Crystal & Space group & System & Theory & Remark & Result & experiment \\
\hline
zinc-blende GaAs & F-43m & (110) surface & HSE06, as a correction to r²SCAN+rVV10 & - & HSE06 ionisation potential (IP) 5.27 eV; electron affinity (EA) from the HSE06 hybrid functional 3.66 eV & ionisation energy 5.4 eV (single crystal, (110) face, cleaved surface, photoelectric yield spectra), electron affinity 4.07 eV (single crystal, (110) face, photoelectric threshold minus gap) \\
ZrGeO4 & I41/a & (001) surface & HSE06, as a correction to r²SCAN+rVV10 & - & HSE06 ionisation potential (IP) 8.74 eV; HSE06 electron affinity of the most stable surface 2.93 eV & - \\
Zn4Te3Se & P-43m & (110) surface & HSE06, as a correction to r²SCAN+rVV10 & - & HSE06 ionisation potential (IP) 5.71 eV; HSE06 electron affinity of the most stable surface 3.56 eV & - \\
orthorhombic lanthanum scandate & - & (100) slab & HSE06, as a correction to r²SCAN+rVV10 & - & HSE06 ionisation potential (IP) 6.92 eV; electron affinity (EA) from the HSE06 hybrid functional 1.06 eV & - \\
Cr$_3$GaMg$_2$S$_8$ & R$\bar{3}$m, no. 166 & (01$\bar{1}$2) slab & HSE06, as a correction to r²SCAN+rVV10 & - & HSE06 ionisation potential (IP) 6.98 eV; HSE06 electron affinity of the most stable surface 4.60 eV & - \\
Cd$_2$MgTe$_3$ & Cc, no. 9 & (010) slab & HSE06, as a correction to r²SCAN+rVV10 & - & HSE06 ionisation potential (IP) 6.00 eV; electron affinity (EA) from the HSE06 hybrid functional 3.85 eV & - \\
Ga$_2$ZnGeN$_4$ & Pmn2$_1$, no. 31 & (110) slab, against: water & HSE06, as a correction to r²SCAN+rVV10 & - & HSE06 ionisation potential (IP) 6.48 eV; electron affinity (EA) from the HSE06 hybrid functional 3.25 eV & - \\
Sb$_2$Se$_2$S & Pnma, no. 62 & (100) slab & HSE06, as a correction to r²SCAN+rVV10 & - & HSE06 ionisation potential (IP) 5.53 eV; electron affinity (EA) from the HSE06 hybrid functional 4.14 eV & - \\
GeTe$_2$O$_6$ & P2$_1$/c, no. 14 & (011) slab, atoms: as cut & HSE06, as a correction to r²SCAN+rVV10 & - & HSE06 ionisation potential (IP) 10.61 eV; electron affinity (EA) from the HSE06 hybrid functional 5.33 eV & - \\
ordered Mg$_{0.25}$Zn$_{0.75}$Se & I$\bar{4}$2m, no. 121 & (110) slab & HSE06, as a correction to r²SCAN+rVV10 & - & HSE06 ionisation potential (IP) 6.45 eV; electron affinity (EA) from the HSE06 hybrid functional 3.71 eV & - \\
sylvite (potassium chloride) & - & (100) slab & HSE06, as a correction to r²SCAN+rVV10 & - & HSE06 ionisation potential (IP) 7.19 eV; electron affinity (EA) from the HSE06 hybrid functional 0.58 eV & KCl (Fm-3m): ionisation energy 8.6 eV (slow-electron absorption), electron affinity 0.413 eV \\
tripotassium vanadate & I$\bar{4}$2m, no. 121 & (100) slab & HSE06, as a correction to r²SCAN+rVV10 & a learned potential puts a cut that couldn't be used 0.11 J/m² lower; the crystal distorts in a learned potential & HSE06 ionisation potential (IP) 6.97 eV; HSE06 electron affinity of the most stable surface 1.51 eV & - \\
MgGeBr$_4$ & R$\bar{3}$m, no. 166 & (0001) slab & HSE06, as a correction to r²SCAN+rVV10 & - & HSE06 ionisation potential (IP) 6.66 eV; HSE06 electron affinity of the most stable surface 3.51 eV & - \\
PdK$_2$F$_5$ & P4/mmm, no. 123 & (111) slab & HSE06, as a correction to r²SCAN+rVV10 & - & HSE06 ionisation potential (IP) 7.40 eV; electron affinity (EA) from the HSE06 hybrid functional 4.56 eV & - \\
stannite CZGSe & I$\bar{4}$2m, no. 121 & (001) slab & HSE06, as a correction to r²SCAN+rVV10 & - & HSE06 ionisation potential (IP) 5.11 eV; HSE06 electron affinity of the most stable surface 4.26 eV & - \\
2H-BaNiO3 & P63/mmc & (10-10) surface & HSE06, as a correction to r²SCAN+rVV10 & - & HSE06 ionisation potential (IP) 5.21 eV; electron affinity (EA) from the HSE06 hybrid functional 1.96 eV & - \\
B3 magnesium sulphide & - & (110) slab & HSE06, as a correction to r²SCAN+rVV10 & - & HSE06 ionisation potential (IP) 7.22 eV; HSE06 electron affinity of the most stable surface 2.65 eV & - \\
LiCuIn2Te4 & I-4 & (110) surface & HSE06, as a correction to r²SCAN+rVV10 & - & HSE06 ionisation potential (IP) 5.52 eV; HSE06 electron affinity of the most stable surface 3.74 eV & - \\
Tl$_2$TeO$_2$F$_4$ & C2/m, no. 12 & (001) slab & HSE06, as a correction to r²SCAN+rVV10 & the crystal distorts in a learned potential & HSE06 ionisation potential (IP) 7.14 eV; electron affinity (EA) from the HSE06 hybrid functional 3.08 eV & - \\
orthorhombic barium plumbate & - & (101) slab & HSE06, as a correction to r²SCAN+rVV10 & from the mean of two faces 1.6 eV apart; about 1.6 eV more on a face of like energy; a learned potential puts a cut that couldn't be used 0.08 J/m² lower & HSE06 ionisation potential (IP) 5.32 eV; HSE06 electron affinity of the most stable surface 4.79 eV & - \\
InSbSe$_3$ & Pnma, no. 62 & (001) slab & HSE06, as a correction to r²SCAN+rVV10 & - & HSE06 ionisation potential (IP) 5.90 eV; HSE06 electron affinity of the most stable surface 4.41 eV & - \\
samarium selenite & P$\bar{1}$, no. 2 & (100) slab & HSE06, as a correction to r²SCAN+rVV10 & 4f levels left out & HSE06 ionisation potential (IP) 7.54 eV; electron affinity (EA) from the HSE06 hybrid functional 2.26 eV & - \\
Ni4TiGeO8 & F-43m & (100) surface & HSE06, as a correction to r²SCAN+U+rVV10 & about 0.8 eV less on a face of like energy & HSE06 ionisation potential (IP) 8.10 eV; HSE06 electron affinity of the most stable surface 3.89 eV & - \\
CdSiAsP & I2$_1$2$_1$2$_1$, no. 24 & (110) slab & HSE06, as a correction to r²SCAN+rVV10 & - & HSE06 ionisation potential (IP) 5.55 eV; electron affinity (EA) from the HSE06 hybrid functional 3.72 eV & - \\